DFT results

Se substituting for S in CsYbS2 (space group P63/mmc) (1 in 16) was studied in DFT-HSE06, where its density of states within about 0.4 eV of the Fermi energy equals 0.600 states/eV per atom.
A tin-on-antimony substitution (Sn_Sb) in BaCuSbSe3 (space group P-1, no. 2) (1 in every 6 substituted) was studied in PET-OMAD-S (machine-learned potential), where its energy of substitution equals -0.36 eV.
Within DFT-r2SCAN, YGa4 (100) (space group Imma, no. 74) (6.6 Å thick film) is found to have a specific surface energy of 0.86 J m⁻².
A gold-on-platinum substitution (Au_Pt) in LaPtPdIn (space group P-6m2, no. 187) (1 in every 8 substituted) was studied in DFT-r2SCAN, where its density of states within about 0.4 eV of the Fermi energy equals 0.482 states/eV per atom.
Neutral gallium on the aluminum site (Ga_Al) (site 3 of 3) in In3Ga2Al3P8 (space group Pm, no. 6) (32-atom cell, chemical potentials of the pure elements) was studied in BEEF-vdW (remark: doubtful: it includes the strain energy of another functional's geometry), where its E_f equals 0.45 eV.
A neutral Ga vacancy (site 1 of 6) in Ga3AlAs4 (space group P3m1) (48-atom cell) was studied in DFT-r2SCAN (remark: doubtful: the moment doesn't fit the electron count, so bands are partly filled on this k-mesh), where its total magnetization of the cell equals 2.027 μ_B and its largest atomic spin magnetic moment equals 0.326 μ_B.
Within DFT-r2SCAN, BaGa3Al4 (space group P4/mmm) is found to have a lattice parameter along the a axis of 4.571 angstrom and a lattice parameter c of 8.038 angstrom.
In2GaP2Sb (100) (space group I-4m2, no. 119) (8.4 Å thick film) was studied in SCAN+rVV10, where its E_vac − E_VBM equals 4.66 eV.
Ca3Al2Ge4 (010) (space group C2/m, no. 12) (6.1 Å thick film) was studied in DFT-PBEsol, where its electron work function equals 3.88 eV.
An oxygen-on-nitrogen substitution (O_N) (site 2 of 2) in Ga7N2P2As3 (space group P1, no. 1) (1 in every 4 substituted) was studied in DFT-r2SCAN (remark: doubtful: the cells may differ in a second way, such as a distortion that only some of them made, so their differences needn't come from the stated change), where its mean dopant-site bond length (CN = 4) equals 2.276 angstrom.
CdZnGe2O6 (001) (space group C2/c, no. 15) (5.3 Å thick film) was studied in BEEF-vdW (remark: doubtful: it includes the strain energy of another functional's geometry), where its specific surface energy equals 1.20 J m⁻².
wolframite-type MgMoO4 (space group P2/c) was studied in DD-r2SCANH, where its calculated maximum bandgap in the neighbourhood of the Fermi energy equals 4.562 eV and its calculated energy gap between occupied and unoccupied states equals 4.562 eV. Measurements on MgMoO4 (C2/m) find an optical gap of 4.97 eV (the energy at which the edge's Urbach tails converge, from 100 to 500 K, by optical absorption, on a single crystal).
Within BLYP, a neutral phosphorus-site vacancy (V_P) in YZrPSe (space group R3m, no. 160) (cell size N_atoms = 28) is found to have a density of states within about 0.4 eV of the Fermi energy of 0.503 states/eV per atom.
AgPSe (space group Pnma, no. 62) was studied in DFT-PBEsol, where its frequency of the lowest Γ-point optical mode (negative values denote imaginary frequencies) equals -60.51 cm⁻¹.
Pd5S2 (space group C2/c, no. 15) was studied in DFT-r2SCAN, where its density of states within about 0.4 eV of the Fermi energy equals 0.564 states/eV per atom.
Ti2Ni2Zn3 (10-11) (space group R-3m, no. 166) (10.7 Å thick film) was studied in DFT-PBEsol, where its specific surface energy equals 2.19 J m⁻².
ZrCuGa (100) (space group Pnma, no. 62) (9.7 Å thick film) was studied in DFT-r2SCAN, where its specific surface energy equals 2.11 J m⁻².
InCu2Ga (space group P4/mmm, no. 123) was studied in PET-OMAD-S (machine-learned potential), where its V/N equals 15.0 Å³/atom.
Within DFT-r2SCAN, a neutral chlorine-site vacancy (V_Cl) in cubic perovskite thallium manganese trichloride (cell size N_atoms = 30) (remark: doubtful) is found to have a total magnetization of the cell of 0.111 μ_B and a largest atomic spin magnetic moment of 4.486 μ_B.
Within r2SCAN+rVV10, a neutral nickel-site vacancy (V_Ni) (site 5 of 7) in Cr2Ni13 (space group P-1, no. 2) (cell size N_atoms = 30) is found to have a density of states within about 0.4 eV of the Fermi energy of 1.218 states/eV per atom, a spin polarization P close to the Fermi level of -19.63 %, a total magnetization of the cell of 23.98 μ_B and a largest atomic spin magnetic moment of 2.468 μ_B.
Within OFR2, a silicon-on-carbon substitution (Si_C) (next to 3 Hf and 3 Ta) in V2HfTa2C5 (space group R3m, no. 160) (1 in every 20 substituted) is found to have a density of states within about 0.4 eV of the Fermi energy of 0.365 states/eV per atom.
Within DFT-r2SCAN, a neutral aluminum-site vacancy (V_Al) (site 4 of 5) in InAl5N5As (space group P3m1, no. 156) (cell size N_atoms = 36) is found to have a density of states within about 0.4 eV of the Fermi energy of 0.072 states/eV per atom.
Mg2Y2Rh4SnSi3 (space group Cm, no. 8) was studied in DFT-PBEsol, where its density of states within about 0.4 eV of the Fermi energy equals 0.459 states/eV per atom and its energy of mixing ΔE_mix (reference states: MgYRh2Sn2 and MgYRh2Si2, both in space group P-3m1) equals 4.656 meV/atom.
Within HSEsol, Ni5Ga4Al (110) (space group P4/mmm, no. 123) (6.1 Å thick film) is found to have a density of states within about 0.2 eV of the Fermi energy of 0.407 states/eV per atom.
Within DFT-HSE06, SrAg2Bi2 (100) (space group P4/nmm, no. 129) (7.1 Å thick film) is found to have an electron work function of 4.21 eV.
An isolated sheet of Bi2Sb4Se3Te6 (space group Cm, no. 8) (2-layer stack) was studied in r2SCAN+D3(BJ), where its calculated direct band gap equals 0.679 eV.
Hf2RuRh (110) (space group Fm-3m, no. 225) (9.1 Å thick film) was studied in r2SCAN+rVV10+SOC, where its calculated electronic band gap equals 0.00 eV.
A molybdenum-on-strontium substitution (Mo_Sr) (12-fold site) in Ruddlesden–Popper Sr3Ti2O7 (x_Mo = 8.33%) was studied in DFT-r2SCAN (remark: doubtful: two programs disagree under PBEsol), where its largest atomic spin magnetic moment equals 2.727 μ_B.
Within DFT-PBEsol, a tin-on-cobalt substitution (Sn_Co) in double perovskite Sr2CoNbO6 (space group Fm-3m, no. 225) (1 in every 4 substituted) (remark: doubtful) is found to have a largest atomic spin magnetic moment of 0.266 μ_B.
V2RuIrRh8 (space group C2/m) was studied in MACE-MPA-0 (machine-learned potential), where its bulk modulus equals 273 GPa.
A vanadium-on-molybdenum substitution (next to 3 S and 3 Se) in WMo2S3Se3 (space group P3m1, no. 156) (1 in every 8 substituted) was studied in r2SCAN+D3(BJ), where its calculated energy gap between occupied and unoccupied states equals 0.000 eV.
Within DFT-PBEsol, neutral zirconium on the hafnium site (Zr_Hf) in Hf2ZrTiSi8 (space group C222, no. 21) (24-atom cell, chemical potentials of the pure elements) is found to have an E_f of -0.12 eV.